DFT results

Experiment gives TaO2 (I41/a) at ambient pressure a volume of 11.31 Å³/atom (diffraction). When rutile tantalum dioxide [P42/mnm] (under 3 GPa) is calculated with rSCAN, the volume is 11.6 A^3/atom. We ran vdW-DF on trigonal CdB2I8 [P-3m1] and found that its reciprocal of the direction-averaged inverse hole effective mass is 1.107 m_e. Experimentally, unstrained Al4C3 (R-3m) has a volume of 11.42 Å³/atom (diffraction). We ran DFT-PBE on rhombohedral aluminium carbide (uniaxially strained by +2% along [0001]) and found that its volume is 11.9 A^3/atom. When h-boron nitride [P63/mmc] (uniaxially strained by -2% along [11-20]) is calculated with GFN1-xTB (tight binding), the strain-induced change in total energy is 9.188 meV per atom and the uniaxial stress (tension positive) is -16.17 GPa.